First-principles data

Formula	Symmetry	System	Theory	Remark	Result	experiment
Ni4PtIrCo2Si8	Pm	-	DFT (r2SCAN)	doubtful: it includes the strain energy of another functional's geometry	energy of mixing from CoPtNi2Si4 and CoIrNi2Si4 in the P21/m structure -0.932 meV/atom	-
Al5NiPt2Ru2	P4mm	(110) surface plane, 6.5 Å film	DFT (PBEsol)	-	density of states within about 0.2 eV of the Fermi level 0.502 states/eV per atom	-
WHfO4	P2_1	(001) surface plane, 10.3 Å film	PW91	-	work function 2.55 eV	-
Mg4BaSi3	P4/mmm	neutral vacant silicon site (8-fold site), 32-atom cell, from the pure elements	PET-MAD-S 1.6 (machine-learned potential)	-	defect formation energy 2.00 eV	-
Ga2InSb3	Cm	-	SevenNet-0 (machine-learned potential)	-	elastic Debye temperature 169.1 K	-
CsCl-type potassium iodide	-	-	DFT (PBE)	-	energy of formation -1.54 eV per atom	KI (Fm-3m): formation enthalpy -327.9 kJ/mol (compiled standard enthalpy)
Hf2Si3C5	Cm	Ta substituting for Hf (site 1 of 2), 1 in 6	AM05	doubtful: it includes the strain energy of another functional's geometry	substitution energy 0.52 eV	-
MoW2	I4/mmm	(001) surface plane, 14.2 Å film	DFT (PBEsol)	-	mean distance to the nearest neighbour 2.675 Å; distance between the film's outermost nuclei 12.25 Å; shortest distance between two atoms 2.617 Å	-
Ga2AlN3	P3m1	Ti substituting for Ga (site 3 of 4), 1 in 16	DFT-LDA	doubtful: the moment doesn't fit the electron count, so bands are partly filled on this k-mesh	calculated widest gap near the Fermi level 2.715 eV; calculated gap between filled and empty levels 0.000 eV	Ga2AlN3 (alloy, P63mc): band gap 4.09 eV (film, photoluminescence peak)
gallium nitride	P6_3mc	neutral vacant gallium site, under +4.5% of biaxial strain in the (0001) plane, 36-atom cell	HSE06@PBE	-	calculated widest gap near the Fermi level 0.551 eV; calculated gap between filled and empty levels 0.257 eV; net spin moment of the cell 2.999 μB; largest spin moment on one atom 0.240 μB	undoped GaN (P63mc): band gap 3.42 eV (direct)
ordered BTa0.5Nb0.5O4	I-4m2	-	DFT (PBEsol)	doubtful	mean electron mass 3.68 electron masses	-
beta-NaFeO2-type zinc germanium nitride	-	(100) surface plane, 8.2 Å film	DFT (PBEsol)	-	ionization potential 5.58 eV	-